First-principles data

Within PBEsol, cadmium mercury zinc telluride (Cd₃HgZnTe₅) (Cm) is found to have an electron effective mass m* of 0.04 m₀.
The (1 0 1) surface of RhPb₂ intermetallic (I4/mcm) (film 6.6 angstroms in thickness) was studied in PBEsol, where its work function equals 4.08 eV.
Within PBE, Ga substituting for Zn in CdZnSSe (P3m1) (1 in every 9 substituted) is found to have a computed largest energy gap near the Fermi level of 0.311 eV and a computed occupied-unoccupied gap of 0.000 eV. Experimentally, Cd0.5Zn0.5S0.5Se0.5 (wurtzite, P63mc) has a band gap of 2.45 eV (film, 300 K, optical transmission).
The neutral O vacancy (site 3 of 3) in niobium titanium oxide (NbTi₃O₈) (Cmmm) (supercell size: 24 atoms, reference: pure elements) was studied in PBEsol, where its ΔEf equals 5.37 eV.
The neutral W vacancy in WZrSeTe₃ (P3m1) (24-atom simulation cell) was studied in rev-vdW-DF2, where its mean outward NN displacement Δr around the defect equals -0.027 angstrom and its displacement d_max of the most displaced host atom equals 0.114 angstrom.
Within PBE, a neutral O vacancy (next to 3 Nb) in B-Nb2O5 (C2/c) (28-atom cell) is found to have a mean outward NN displacement Δr around the defect of 0.048 angstrom and a displacement d_max of the most displaced host atom of 0.211 angstrom.
The (010) surface of cotunnite (PbCl2) (Pnma) (4.5 Å film) was studied in LDA (remark: doubtful: it includes the strain energy of another functional's geometry), where its surface formation energy equals 0.18 J m-2.
The neutral H interstitial in tungsten molybdenum carbide (WMoC) (I-4m2) (30-atom simulation cell) was studied in PBE, where its DOS within ~0.4 eV of EF equals 0.422 states/eV per atom.
Within r2SCAN, the (110) surface of anatase IrO2 (I41/amd) (4.1 Å film) is found to have a surface formation energy of 2.07 J m-2.
An isolated sheet of zirconium sulfide (ZrS₃) was studied in r2SCAN+D3(BJ)-ATM, where its ionisation energy equals 6.30 eV.
tantalum molybdenum nitride (Ta₂MoN₃) (R32) was studied in r2SCAN, where its enthalpy of formation equals -1.05 eV/atom.
Within PBEsol, gallium aluminum indium oxide (GaAlIn₂O₆) (R3) is found to have an elastic modulus C33 of 245.8 GPa, an elastic modulus C44 of 77.06 GPa, a largest normal-mode wavenumber at the simulation cell's Brillouin-zone center of 652.3 cm-1, an energy relative to the composition-weighted average of GaAl₃O₆ and GaIn₃O₆ in their R3 forms of 21.57 meV per atom, a Poisson's ratio νH in the Hill approximation of 0.291 and a longitudinal wave velocity of the polycrystalline aggregate of 6.688 km/s.
Within PBEsol, Sb₄SeSTe₄ (Pm) (remark: doubtful: it includes the strain energy of another functional's geometry) is found to have an energy relative to the composition-weighted average of Sb₂SeTe₂ and Sb₂STe₂ in their P21/m forms of -0.020 meV per atom.
An isolated sheet of BiSbTe₃ (P2/m) (1L) was studied in r2SCAN+D4, where its CBM depth below vacuum equals 4.26 eV.
The (11-20) surface of Ga2AlAs2Sb (P3m1) (6.3 Å film) was studied in PBE, where its ionisation energy equals 5.00 eV.
The (11-20) surface of In3As2Sb (P3m1) (8.8 Å film) was studied in PBE+D3, where its CBM depth below vacuum equals 3.86 eV.
Within PBEsol, a neutral Zn-on-Te antisite in wurtzite ZnTe (P63mc) (36-atom cell, Te-rich) is found to have a ΔEf of 4.27 eV.
Sn₃Pb₃Ge₆Si₈ (Pm) was studied in PBE, where its calculated density equals 5.088 g/cc, its mean NN distance equals 2.522 angstrom, its lattice parameter along the a axis equals 7.303 angstrom, its b-axis length equals 4.246 angstrom, its lattice constant c equals 17.41 angstrom and its conventional-cell β equals 97.87 °.
Within SevenNet-0 (machine-learned potential), the neutral O vacancy (4-fold site) in potassium lanthanum hafnium oxide (KLaHf₂O₆) (I-42m) (supercell size: 40 atoms, reference: pure elements) is found to have a ΔEf of 6.59 eV.
A (111)-oriented film of Zr (~10 Å thick, outermost Zr replaced by Ta) was studied in r2SCAN, where its work function equals 4.60 eV.
Within r2SCAN, the (100) surface of O'3-NaNiO2 (C2/m) (5.0 Å film) is found to have a CBM depth below vacuum of 6.09 eV.
Within PBE, lanthanum scandium silicide (LaScSi) (I4/mmm) is found to have a DOS within ~0.2 eV of EF of 1.285 states/eV per atom.
A sheet of WMoS4 (Pm) (1 layer) was studied in optB88-vdW, where its enthalpy of formation equals -0.98 eV/atom.
Within PBEsol, the (100) surface of HfZrO4 (P21) (15.1 Å film) is found to have a computed direct gap Eg,dir of 3.516 eV.